Task: estimate the PBE result for Ge3Si3N8 (R3) (-1.2% biaxial strain in the (10-10) plane).
Answer: volume per atom 10.5 Å³/atom

Task: estimate the PBE result for rock-salt BaS (Fm-3m) (at 1 GPa).
Answer: volume per atom 32.6 Å³/atom
As measured, BaS (Fm-3m) at ambient pressure has a volume of 32.58 Å³/atom (diffraction).

Q: What does PET-OMAD-S (machine-learned potential) give for ordered Hf0.6Zr0.4N (R-3m, rhombohedral) (-1% strain applied along the [1-100] axis)?
A: The volume per atom is 11.5 Å³/atom.

Task: estimate the MACE-MPA-0+D3(BJ) (machine-learned potential) result for ordered Sn0.25Ge0.25Si0.5O2 (P2/m, monoclinic) (under biaxial strain of -1.2% in the (001) plane).
Answer: volume per atom 9.3 Å³/atom

Task: estimate the PBEsol result for bcc In.
Answer: volume per atom 25.8 Å³/atom
When In (I4/mmm) is measured, the volume is 26.02 Å³/atom (diffraction).

Q: What does PBEsol give for ordered Ga0.5Al0.5Sb0.75As0.25 (Fmm2, orthorhombic)?
A: The volume per atom is 27.3 Å³/atom.

Task: estimate the PBE result for Ru (Fm-3m).
Answer: volume per atom 13.8 Å³/atom
As measured, Ru (P63/mmc) has a volume of 13.55 Å³/atom (diffraction).

Task: estimate the PBE result for ordered Hf0.75Zr0.25N (Cmmm, orthorhombic).
Answer: volume per atom 11.8 Å³/atom

Task: estimate the PBEsol result for ordered In0.5Al0.5As (R3m, rhombohedral) (pressure: 8 GPa).
Answer: volume per atom 22.9 Å³/atom

Q: What does PET-OMAD-S (machine-learned potential) give for Al5Ta3 (Pmmm, orthorhombic)?
A: The volume per atom is 16.0 Å³/atom.

Q: What does r2SCAN give for La4Rh3 (I-43d) (+0.5% biaxial strain in the (110) plane)?
A: The volume per atom is 26.0 Å³/atom.
As measured, unstrained La4Rh3 (I-43d) has a volume of 25.70 Å³/atom (diffraction).

Q: What does PBE give for AuIn3Ni2Sr (Pmmn, orthorhombic)?
A: The volume per atom is 21.4 Å³/atom.

Q: What does r2SCAN give for AgIn3Ni2 (Cmmm, orthorhombic)?
A: The volume per atom is 18.8 Å³/atom.

Q: What does PBEsol+D3 give for trigonal Te (+1.6% strain applied along the [11-20] axis)?
A: The volume per atom is 31.3 Å³/atom.
As measured, unstrained Te (P3121) has a volume of 33.94 Å³/atom (diffraction).

Q: What does PBE give for ordered Cd0.2Hg0.8S (I-4m2, tetragonal) (+4.5% strain applied along the [110] axis)?
A: The volume per atom is 27.0 Å³/atom.

Q: What does rigid-ion Morse (force field) give for TiSiO4 (Cmmm) (+0.8% biaxial strain in the (010) plane)?
A: The volume per atom is 9.5 Å³/atom.